DFT results

[BEEF-vdW] IrW₃ in Pm-3n: ν (Hill average) = 0.311, aggregate compressional wave velocity V_P = 5.010 km/s, transverse sound velocity v_t of the polycrystalline aggregate = 2.625 km/s, Debye temperature Θ_D from the average sound velocity = 347.8 K
[ωB97X] Al₂CS in I-42d: calculated band-gap energy = 7.31 eV
[HSE] Al₃BGaP₅ in R3m: calculated band-gap energy = 1.70 eV
[LDA] Hg₂Mg₃Te₅ in R3m: E_form = -0.54 eV/atom
[SevenNet-l3i5 (machine-learned potential)] Li2Cd2PSb in R3m: E_form = -0.40 eV/atom
[r2SCAN+rVV10] AlCu₂InO₄ in C2/m: E_form = -1.78 eV/atom
[GGA-PBEsol] half-Heusler AsLiZn in F-43m (remark: doubtful): static ε_r = 18.2 [observed: static permittivity = 10 (zincblende)]
[DD-PBE0] fergusonite LaNbO₄, ε_biax = -2.4% in the (001) plane: calculated minimum direct energy gap = 5.842 eV [observed: unstrained LaNbO4 (monoclinic fergusonite, C2/c): band gap = 4.35 eV (powder, UV-vis diffuse reflectance)]
[r²SCAN] Hg₆SeTe₅ in P-4m2: mean atomic volume = 34.5 Å3/atom
[GGA-PBEsol] IrPdV in P6₃/mmc: E_form = -0.20 eV/atom
[LDA] SSb₂SeTe in P2₁/m (remark: without LO-TO splitting): maximum zone-center phonon frequency (no LO-TO splitting) = 248 cm⁻¹
[optB88-vdW] HgTe in P3₂21, under +2.4% shear between [11-20] and [0001] (remark: without LO-TO splitting): maximum zone-center phonon frequency (no LO-TO splitting) = 158 cm⁻¹ [observed: HgTe (zinc blende, F-43m): highest zone-centre phonon = 116 cm⁻¹ (film, 1.5 K, resonant Raman scattering)]
[MACE-MPA-0 (machine-learned potential)] AlNiRuTa in P4mm (remark: doubtful: it relaxed to a cell whose proportions differ from the given one's by over 8%): mean atomic volume = 14.1 Å3/atom
[PBEsol+D3(BJ)] Sr3W2O9 in R-3m: mean atomic volume = 12.3 Å3/atom
[HSE] AlGa₃NP₃ in Amm2: calculated minimum direct energy gap = 0.235 eV
[GGA-PBEsol] C₂NbSi₂Ti₃ in Pmm2 (remark: without LO-TO splitting): maximum zone-center phonon frequency (no LO-TO splitting) = 694 cm⁻¹